Compound & Space group & System & Method & Remark & Result & measured \\
\hline
monoclinic Hf$_{3}$Sc$_{2}$YN$_{6}$ & C2/m & - & r2SCAN meta-GGA & - & lattice parameter a 5.593 angstrom; b-axis length 9.687 angstrom; length of lattice vector c 5.620 angstrom; crystal density 9.230 g/cm³; mean NN distance 2.236 angstrom; angle between the a and c axes of the conventional cell 109.4 deg & - \\
monoclinic Ag$_{2}$Te$_{2}$S & C2/m & (010) slab, film thickness 8.5 Å & DFT (PBEsol) & - & electronic DOS in a window of about ±0.2 eV centered on the Fermi energy 0.359 states/eV per atom & - \\
hexagonal Zn$_{2}$CuPdBa$_{4}$ & P$\bar{6}$m2 & $\mathrm{Mg_{Zn}}$ defect (next to 3 Pd), 1 out of 8 & HSE06 hybrid DFT & - & energy of substitution 0.32 eV & - \\
orthorhombic Mg$_{3}$Sr$_{4}$ & Cmmm & $\mathrm{In_{Mg}}$ defect, 1 out of 12 & r2SCAN meta-GGA & doubtful & energy of substitution -0.85 eV & - \\
Hf2PdCu & P4/mmm & Sc substituting for Hf, 1 in 16 & DFT (PBEsol) & - & electronic DOS in a window of about ±0.4 eV centered on the Fermi energy 0.892 states/eV per atom & - \\
wolframite-type nickel molybdate & P2/c & - & DFT-LDA & not the ground state & maximum site-projected spin moment 1.448 μB & NiMoO4 (C2/m): ordered moment = 1.62 μB (for Ni, 1.5 K, neutron powder diffraction) \\
orthorhombic TiZrN & Pmmn & $\mathrm{C_{N}}$ defect, 1 out of 8 & HISS & - & electronic DOS in a window of about ±0.4 eV centered on the Fermi energy 0.479 states/eV per atom & - \\
cubic SnRa$_{2}$ & Fm$\bar{3}$m & (111) slab, film thickness 19.6 Å & r2SCAN+SOC & - & E$_{vac}$ − E$_{VBM}$ 2.03 eV & - \\
rhombohedral silver aluminium sulfide (AgAlS$_{2}$) & R$\bar{3}$m & $\mathrm{Cu_{Ag}}$ defect, x_Cu = 14.3% & HSE06 hybrid DFT & - & lattice parameter a 3.541 angstrom; length of lattice vector c 21.66 angstrom; mean dopant-site bond length (CN = 2) 2.204 angstrom; change in average atomic volume -0.810 % & - \\
trigonal V$_{2}$MnBaLi$_{2}$O$_{8}$ & P$\bar{3}$ & neutral antisite vanadium on the lithium sublattice, pure-element reservoirs, 42-atom supercell & HSE06 hybrid DFT & - & formation enthalpy 1.88 eV & - \\
Zr3Zn2O & P4132 & (001) surface, 7.2 Å film & optPBE-vdW & doubtful: it includes the strain energy of another functional's geometry & surface energy γ 1.76 J/m2 & - \\
fluorite-type nickel disilicide & - & $\mathrm{Sc_{Ni}}$ defect, 1 out of 8 & rMS-RPBEl & - & energy of substitution 2.62 eV & - \\